[HSE06@PBE] SnSeS [Imma] (remark: doubtful: the cells may differ in a second way, such as a distortion that only some of them made, so their differences needn't come from the stated change): calculated band gap = 1.06 eV [measured: SnSeS (alloy, P-3m1): band gap 1.59 eV (nanostructure, diffuse reflectance)]